Simulation summary

Formula & Symmetry & measured & Functional & Bulk modulus B_0 [GPa] \\
\hline
Fe3PbSb2 & P-6m2 & - & MACE-MPA-0 (machine-learned potential) & 71 \\
tetragonal HfIn₂Al & I-4m2 & - & PBEsol & 97 \\
PbF2 & Fm-3m & bulk modulus = 61 GPa (fluorite) & r²SCAN & 78 \\
LiNbO3-type MgSiO₃ & - & MgSiO3 (perovskite, Pnma): bulk modulus = 259.6 GPa (powder, 300 K, synchrotron XRD in diamond anvil cell) & PBEsol & 231 \\
triclinic Hg₂SiSe₂S₂ & P1 & - & PBEsol & 36 \\
tetragonal BaGa₄Al₃ & P4/mmm & - & PET-OMat-S (machine-learned potential) & 51 \\
hexagonal TaIrNi & P6₃/mmc & - & PBEsol & 293 \\
rhombohedral Cs₂AuCl & R-3m & - & vdW-DF2 & 12 \\